According to PBEsol, the tetragonal platinum(II) sulfide(101) surface (d_slab = 9.0 Å) has an electron affinity of 5.12 eV.
At the HSE06@PBE level, the zincblende SiGe(110) surface (9.9-Å-thick slab passivated with hydrogen) shows an electron affinity of 3.15 eV.
According to WC, the (11-20) surface of AgGaO2 (space group P3m1) (8.0 Å film) (remark: doubtful: the cells may differ in a second way, such as a distortion that only some of them made, so their differences needn't come from the stated change) has an electron affinity of 5.39 eV.
According to PBEsol, the ScGaN2(11-20) surface (space group R-3m, No. 166) (d_slab = 7.8 Å) has an electron affinity of 3.22 eV.
According to PBE+D3, the chalcopyrite cadmium tin arsenide(110) surface (d_slab = 4.3 Å) has an electron affinity of 4.04 eV. As measured, CdSnAs2 (I-42d) has an electron affinity of 4.9 eV.
At the r2SCAN+D3(BJ) level, a 2D sheet of Bi4SSe5 (space group Pm, No. 6) (2 layers thick) (remark: doubtful) shows an electron affinity of 4.95 eV.
At the r2SCAN level, the KAgSiO3(001) surface (space group C2/c, No. 15) (d_slab = 10.0 Å) shows an electron affinity of 1.53 eV.
At the HSE06@PBE level, a sheet of 6R-PbI2 (space group R-3m) (3 layers) shows an electron affinity of 3.60 eV.
According to PBEsol+D3(BJ), a 2D sheet of Bi3SbTe6 (space group Pm, No. 6) (2 layers thick) has an electron affinity of 4.48 eV.
At the HSEsol level, a 2D sheet of BiSbBr6 shows an electron affinity of 4.30 eV.
According to PBE0@PBE, the (110) facet of ZrSiO4 (zirconium silicate) (space group I41/amd, No. 141) (d_slab = 4.7 Å) has an electron affinity of 2.82 eV.
At the HSE06@PBE level, the MgAs2O6(100) surface (space group P42/mnm, No. 136) (d_slab = 6.7 Å) shows an electron affinity of 5.83 eV.
According to revTPSS, the Ga5PAs4(11-20) surface (space group R3m, No. 160) (d_slab = 4.0 Å) has an electron affinity of 3.64 eV.
At the HSE06@PBE level, the MgCdTe2(11-20) surface (space group P3m1, No. 156) (d_slab = 4.5 Å) shows an electron affinity of 2.85 eV.
At the PBEsol level, the MgGePAs(11-20) surface (space group R3m, No. 160) (d_slab = 4.0 Å) shows an electron affinity of 4.28 eV.
According to PBEsol, the (010) surface of MgZn3O4 (space group Cm) (4.9 Å film) has an electron affinity of 3.92 eV.
According to PBEsol, a slab cut parallel to the (11-20) plane of MgZn4S5 (≈8-Å-thick layer, indices in the ordered crystal's lattice basis) has an electron affinity of 3.64 eV.
According to WC, the SnGeSTe(010) surface (space group Cm, No. 8) (d_slab = 8.4 Å) has an electron affinity of 3.90 eV.
At the LDA level, a 2D sheet of PbZnTe2 (space group P63mc, No. 186) (3 layers thick) (remark: doubtful) shows an electron affinity of 4.31 eV.
According to r2SCAN, the Zn4SSe3(11-20) surface (space group R3m, No. 160) (d_slab = 9.8 Å) has an electron affinity of 3.51 eV.
According to HSE06, the In2GaPAs2(11-20) surface (space group P3m1, No. 156) (d_slab = 4.2 Å) has an electron affinity of 3.32 eV.
At the PBEsol level, a 2D sheet of CdTiBr3Cl3 shows an electron affinity of 5.58 eV.
According to HSE06@PBE, a 2D sheet of Nb2SeS3Br4 (space group Cm, No. 8) (2 layers thick) has an electron affinity of 3.66 eV.
According to rSCAN, a (010) film of InGaN2 (about 12 Å thick (on the ordered crystal's own axes), with Sc for the outermost In) has an electron affinity of 2.39 eV.
According to r2SCAN+D3(BJ)-ATM, a 2D sheet of β-indium monoselenide (3 layers thick) has an electron affinity of 4.50 eV. In experiments on InSe (layered, R3m), the electron affinity is 4.45 eV (few layers).
According to HSE06@PBE, a 2D sheet of Sb2SeTe2 (space group R3m, No. 160) (1L nanosheet) (remark: doubtful) has an electron affinity of 4.34 eV.
According to r2SCAN, a neutral Se vacancy (next to 3 Sb) in a sheet of InSbSe3 (35-atom cell) (remark: doubtful) has an electron affinity of 5.13 eV.
According to PBE+D2, the Al2CS(11-20) surface (space group R3m, No. 160) (d_slab = 3.5 Å) has an electron affinity of 3.05 eV.
According to SCAN, a sheet of WS2 has an electron affinity of 4.00 eV.
At the PBEsol level, a 2D sheet of Ti2Se3S (remark: doubtful) shows an electron affinity of 5.79 eV.
At the PBE level, the (10-10) surface of wurtzite ZnTe (space group P63mc) (7.5 Å film) shows an electron affinity of 3.53 eV. Experimentally, ZnTe (F-43m) has an electron affinity of 3.53 eV.
According to PBE, the InGaPAs(010) surface (space group Cm, No. 8) (d_slab = 6.2 Å) has an electron affinity of 4.30 eV.